r²SCAN predicts that WPt2 (space group Immm) (+2% biaxial strain in the (001) plane) has a DOS near EF (about ±0.2 eV) of 0.545 states/eV per atom, a mean Fermi speed of 5.668 10⁵ m/s, a strain energy per atom of 22.15 meV atom⁻¹ and a direction-averaged in-plane stress σip (positive for tension) of 11.26 GPa.
r2SCAN+rVV10 predicts that rhodium monophosphide (space group Pnma) has a DOS near EF (about ±0.2 eV) of 0.407 states/eV per atom.
r2SCAN+D3(BJ) predicts that InAlGa2TeSe3 (space group Cm) (biaxial ε∥ = -0.8%, (100) plane) has a d_max from In to its first coordination shell of 2.756 Å and a relative change in the (100) interplanar spacing of 0.537 %.
GGA-PBEsol predicts that Al4InP3Se3 (space group Pmm2) (remark: doubtful) has a ⟨ε∞⟩ of 7.588 and a direction-averaged n(0) of 2.755.
revPBE0 gives GaO (space group Imm2) a calculated band-gap energy of 3.57 eV.
r²SCAN predicts that CsLaIn2I6 (space group R3) (biaxial ε∥ = +1.6%, (0001) plane) has a frequency of the lowest Γ-point optical mode (negative values denote imaginary frequencies) of 20.62 1/cm, a ⟨ε∞⟩ of 3.977 and a direction-averaged n(0) of 1.994.
r²SCAN predicts that cadmium cyanamide (space group R-3m) has a θD^el of 315.8 K.
r²SCAN gives LuH2O2Cl (space group P2_1/m) an E_form of -2.26 eV/atom.
LDA predicts that In4NAs3 (space group Amm2) has a volume of 23.7 Å3/atom.
GGA-PBEsol predicts that MgZn4S5 (space group I-4m2) has a B0 of 74 GPa.
SCAN+rVV10 gives TlGaSSe (space group C2/m) a volume of 24.9 Å3/atom.
r²SCAN predicts that WRu5Al4 (space group P4/mmm) has a volume of 13.6 Å3/atom.
rVV10 gives LiSe3S5 (space group P1) a theoretical density of 3.223 g/cm3, a ⟨dNN⟩ of 2.095 Å, an a-axis lattice constant of 5.325 Å, a b lattice parameter of 6.621 Å, a lattice constant c of 6.679 Å and an average Se nearest-neighbor distance of 2.083 Å.
GGA-PBEsol gives Sc6Ir3Cu2Ag (space group Immm) an E_form of -0.67 eV/atom.
r²SCAN predicts that TiTaC (space group R3m) has an a-axis lattice constant of 3.101 Å, a lattice constant c of 14.61 Å, a theoretical density of 9.860 g/cm3 and a ⟨dNN⟩ of 2.128 Å.
SCAN gives FeIrSi2 (space group P4/mmm) (remark: doubtful: it includes the strain energy of another functional's geometry) an E_form of -0.38 eV/atom.
r2SCAN+D3(BJ)-ATM predicts that NaRhS2 (space group P-3m1) (+1% strain applied along the [11-20] axis) has a calculated minimum direct band gap of 1.357 eV.
r²SCAN gives Ta2V2CN (space group P3m1) a DOS near EF (about ±0.2 eV) of 0.432 states/eV per atom, an unscreened plasma energy averaged over polarisation directions of 4.291 eV, a Drude plasma frequency for light polarized in the basal plane of 4.131 eV, an unscreened plasma frequency along c of 4.593 eV, a ρ × λ (directional average) of 12.81 10⁻¹⁶ Ω m² and a resistivity–mean free path product in the basal plane of 13.20 10⁻¹⁶ Ω m².
GGA-PBEsol predicts that HfCrN (space group P4/nmm) has a frequency of the lowest Γ-point optical mode (negative values denote imaginary frequencies) of 109.5 1/cm.
GGA-PBEsol predicts that MgCd3Zn2Se6 (space group P3m1) has a volume of 25.8 Å3/atom.
LDA gives LiSrSb (space group P4/nmm) a volume of 25.8 Å3/atom. In the lab, LiSrSb (Pnma) shows a volume of 27.29 Å³/atom (diffraction).
BLYP gives ZrCo2Sb2 (space group I4/mmm) a volume of 19.3 Å3/atom.
AM05 predicts that Pb2ZnO3 (space group Immm) has a calculated minimum direct band gap of 0.778 eV.
GGA-PBEsol predicts that Ag2ZnSiSSe3 (space group Cm) ((100)-plane biaxial strain: -2.4%, cell clamped out of plane) has a frequency of the lowest Γ-point optical mode (negative values denote imaginary frequencies) of 30.45 1/cm.
LDA predicts that CuAgZn2 (space group Fm-3m) has a DOS near EF (about ±0.2 eV) of 0.244 states/eV per atom and a mean Fermi speed of 13.94 10⁵ m/s.
GGA-PBEsol gives Cs2ThAu2Se4 (space group C2/m) a θD^el of 118.4 K.
WC gives PdCu4Sn (space group F-43m) a DOS near EF (about ±0.2 eV) of 0.483 states/eV per atom.
r²SCAN gives In3GaAs4 (space group P-4m2) ((110)-plane biaxial strain: +1.5%, cell clamped out of plane) a strain energy per atom of 4.791 meV atom⁻¹ and a direction-averaged in-plane stress σip (positive for tension) of 1.764 GPa.
SevenNet-0 (machine-learned potential) predicts that MgSc2CSn (space group P4/mmm) has a shear modulus (VRH average) of 42.81 GPa, a Young's modulus E in the Hill approximation of 111.8 GPa, a stiffness matrix element C11 of 176.9 GPa, a stiffness matrix element C12 of 53.43 GPa, a stiffness matrix element C13 of 63.87 GPa and a stiffness matrix element C33 of 150.4 GPa.
LDA predicts that In2AlP2As (space group Cm) has a volume of 24.0 Å3/atom.
HSE06+D3(BJ) gives Te3SeO8 (space group Ama2) (remark: doubtful: the cell and its end members may not have kept one structure) an energy relative to the composition-weighted average of SeO2 and TeO2 in their P42/mbc forms of -1.199 meV atom⁻¹.
PET-OMAD-S+D3(BJ) (machine-learned potential) predicts that zirconium disulfide (space group R-3m) (biaxial ε∥ = +0.5%, (0001) plane) has a frequency of the lowest Γ-point optical mode (negative values denote imaginary frequencies) of 28.01 1/cm.